Computed values

[DFT-PBEsol] zirconium nickel stannide half-Heusler(110) surface, 10.7-Å-thick slab: calculated energy band gap = 0.0 eV [experimental value: bulk ZrNiSn (half-Heusler, F-43m): band gap 0.66 eV (single crystal, ARPES)]
[HSE06@PBE] zinc monoselenide, (110)-oriented film, about 10 Å thick, with sulfur in place of the outermost selenium: calculated energy band gap = 2.8 eV
[HSE06@PBE] 2H-stannic sulfide (P3̄m1), nanosheet, N = 3 layers: calculated energy band gap = 2.3 eV [experimental value: SnS2 (P-3m1): band gap 2.27 eV (monolayer)]
[DFT-r2SCAN] platinum monogermanide, (010)-oriented film, with a thickness of about 7 Å: calculated energy band gap = 0.0 eV
[RPBE] Mo₂WSi₆(001) surface (C222), 19.7-Å-thick slab: calculated energy band gap = 0.0 eV
[DFT (LDA)] InCu3O2 (P2): calculated energy band gap = 0.0 eV
[DFT-r2SCAN] BiScSe2Te (R3m): calculated energy band gap = 0.9 eV
[DFT-PBE] Al₂BiScO₆ (R3): calculated energy band gap = 3.0 eV
[rVV10] WHfO₅ (Pmma): calculated energy band gap = 0.3 eV
[rev-vdW-DF2] PbTl₃ (P6₃/mmc): calculated energy band gap = 0.0 eV
[HSE06@PBE] zirconium(IV) silicate (P2): calculated energy band gap = 6.7 eV [experimental value: ZrSiO4 (I41/amd): band gap 7.1 eV (estimate from synchrotron-excited luminescence spectra)]
[r²SCAN+D3(BJ)] ordered BiSbS₁.₅Se₁.₅ (Cm): calculated energy band gap = 0.4 eV